Calculated properties

When ordered W₀.₂₅Mo₀.₇₅C (P6₃/mmc, No. 194) is calculated with AM05, the average DOS within approximately ±0.4 eV of the Fermi level is 0.342 states/eV per atom.
We ran LAK on CoNi2Al3 (C2/m) and found that its average DOS within approximately ±0.4 eV of the Fermi level is 0.598 states/eV per atom.
We ran rev-vdW-DF2 on tetragonal Nb₃Si and found that its average DOS within approximately ±0.4 eV of the Fermi level is 0.715 states/eV per atom.
We ran DFT (PBEsol) on ZrMoPt₄Si₆ (Pm, No. 6) (+0.75% uniaxial strain parallel to [001]) and found that its average DOS within approximately ±0.4 eV of the Fermi level is 0.283 states/eV per atom, its energy difference ΔE with respect to the unstrained lattice is 0.576 meV/atom and its uniaxial stress (tension positive) is 1.577 GPa.
When ZrNbRu₂Si₂ (Pm, No. 6) ((010) in-plane biaxial strain of +2%, no out-of-plane cell relaxation) is calculated with r2SCAN meta-GGA, the average DOS within approximately ±0.4 eV of the Fermi level is 0.620 states/eV per atom, the energy difference ΔE with respect to the unstrained lattice is 17.76 meV/atom and the average in-plane stress (tensile positive) is 8.982 GPa.
We ran optB88-vdW on NiWO4 (Cmmm) (spins ferromagnetic) and found that its average DOS within approximately ±0.4 eV of the Fermi level is 0.310 states/eV per atom, its spin polarization near the Fermi level is -6.82 % and its maximum site-projected spin moment is 1.250 Bohr magnetons. Measurements on NiWO4 (P2/c) find an ordered moment of 2.25 μB (single crystal, for Ni, single-crystal neutron diffraction).
When MnP-type iridium monosilicide (Pnma, No. 62) is calculated with PBE+SOC, the average DOS within approximately ±0.4 eV of the Fermi level is 0.363 states/eV per atom.
When gallium (Fmmm, No. 69) is calculated with RPBE, the average DOS within approximately ±0.4 eV of the Fermi level is 0.341 states/eV per atom.